Calculations on Ti2ZrO6 (P1, triclinic) with HSE06 hybrid DFT yield a theoretical smallest valence-to-conduction band separation at the same k-point of 4.38 eV and a theoretical Eg^SOC of 4.37 eV.
Calculations on Zr2ON2 (P1, triclinic) with r2SCAN meta-GGA yield a theoretical smallest valence-to-conduction band separation at the same k-point of 2.24 eV.
Calculations on BaLiCsF4 (Cmcm, orthorhombic) with r2SCAN meta-GGA yield a theoretical smallest valence-to-conduction band separation at the same k-point of 6.92 eV.
Calculations on TlGeRuO6 (P312, trigonal) with r2SCAN meta-GGA yield a theoretical smallest valence-to-conduction band separation at the same k-point of 0.98 eV and a theoretical Eg^SOC of 0.95 eV.
With HSE06 hybrid DFT, we obtain for layered double perovskite SnCuLa2O6 a theoretical smallest valence-to-conduction band separation at the same k-point of 3.36 eV and a theoretical Eg^SOC of 3.28 eV.
With HSE06 hybrid DFT, we obtain for C11H11N3O2 (P-1, triclinic) a theoretical smallest valence-to-conduction band separation at the same k-point of 1.93 eV and a theoretical Eg^SOC of 1.84 eV.
With r2SCAN+rVV10, we obtain for C8H10N6O5 (P21, monoclinic) a theoretical smallest valence-to-conduction band separation at the same k-point of 2.59 eV.
Calculations on CdCaSrF6 (P-31c, trigonal) with r2SCAN meta-GGA yield a theoretical smallest valence-to-conduction band separation at the same k-point of 5.78 eV.
With HSE06 hybrid DFT, we obtain for U3Cs4Si4O17 (Cm, monoclinic) a theoretical smallest valence-to-conduction band separation at the same k-point of 2.42 eV.
Measurements on MnSe (P63mc) find a band gap of 3.5 eV (nanostructure, optical gap). With GW (G₀W₀@r2SCAN), we obtain for MnSe (P63mc, hexagonal) a theoretical smallest valence-to-conduction band separation at the same k-point of 3.40 eV, a theoretical Eg^SOC of 3.35 eV, a Z factor at the valence band edge of 0.73 and a quasiparticle renormalization factor Z at the CBM of 0.77.
With HSE06 hybrid DFT, we obtain for MoScMg2O6 (P1, triclinic) a theoretical smallest valence-to-conduction band separation at the same k-point of 1.99 eV.
Calculations on Na3Tl3SnCl8 (R-3m) with HSE06 hybrid DFT yield a theoretical smallest valence-to-conduction band separation at the same k-point of 3.60 eV, a theoretical Eg^SOC of 3.01 eV and a theoretical SOC-corrected minimum direct gap of 3.46 eV.
With r2SCAN+rVV10, we obtain for LaLiFr2Br6 (Fm-3m, cubic) a theoretical smallest valence-to-conduction band separation at the same k-point of 4.43 eV, a theoretical Eg^SOC of 4.28 eV and a theoretical SOC-corrected minimum direct gap of 4.28 eV.
With HSE06 hybrid DFT, we obtain for Ba3YRu2O9 (P63/mmc) a theoretical smallest valence-to-conduction band separation at the same k-point of 1.72 eV.
With HSE06 hybrid DFT, we obtain for Np2LaLi3S6 (C2/m, monoclinic) a theoretical smallest valence-to-conduction band separation at the same k-point of 1.74 eV.
With HSE06 hybrid DFT, we obtain for AlCdSbS (R3m, rhombohedral) a theoretical smallest valence-to-conduction band separation at the same k-point of 1.05 eV, a theoretical Eg^SOC of 0.84 eV and a theoretical SOC-corrected minimum direct gap of 0.84 eV.
With HSE06 hybrid DFT, we obtain for TaNaK2Te4 (I-42m, tetragonal) a theoretical smallest valence-to-conduction band separation at the same k-point of 1.71 eV, a theoretical Eg^SOC of 1.54 eV and a theoretical SOC-corrected minimum direct gap of 1.54 eV.
Calculations on Na2CoPO4F (P63/m, hexagonal) with HSE06 hybrid DFT yield a theoretical smallest valence-to-conduction band separation at the same k-point of 4.94 eV.
Calculations on AgP10 (P-1, triclinic) with HSE06 hybrid DFT yield a theoretical smallest valence-to-conduction band separation at the same k-point of 1.72 eV and a theoretical Eg^SOC of 1.65 eV.
With r2SCAN meta-GGA, we obtain for SrC2 (Immm, orthorhombic) a theoretical smallest valence-to-conduction band separation at the same k-point of 3.41 eV.
Calculations on SrAs3F15 (P212121, orthorhombic) with HSE06 hybrid DFT yield a theoretical smallest valence-to-conduction band separation at the same k-point of 7.33 eV and a theoretical Eg^SOC of 7.33 eV.
Calculations on Cs2Bi2Ga2O7 (P-3m1) with HSE06 hybrid DFT yield a theoretical smallest valence-to-conduction band separation at the same k-point of 4.72 eV, a theoretical Eg^SOC of 4.58 eV and a theoretical SOC-corrected minimum direct gap of 4.65 eV.
With HSE06 hybrid DFT, we obtain for RaAu2O4 (I41/a) a theoretical smallest valence-to-conduction band separation at the same k-point of 3.07 eV, a theoretical Eg^SOC of 2.98 eV and a theoretical SOC-corrected minimum direct gap of 2.98 eV.
Calculations on NaCa2LaO4 (P2/m) with HSE06 hybrid DFT yield a theoretical smallest valence-to-conduction band separation at the same k-point of 4.28 eV and a theoretical Eg^SOC of 4.18 eV.